- Ni2B (I4/mcm, No. 140), B-site C, 1 out of 8: PET-OMAD-S (machine-learned potential) substitution energy 2.2 eV
- α-Ti3O5: DFT-LDA lattice constant a 3.736 Å, lattice constant b 9.680 Å, lattice constant c 9.720 Å, density 4.225 g/cm³, mean distance to the nearest neighbour 1.900 Å, shortest distance between two atoms 1.868 Å [measured: a = 3.747, b = 9.465, c = 9.715 Å (diffraction, on the paper's own axes); Ti3O5 (C2/m): density 4.21 g/cm³ (298 K)]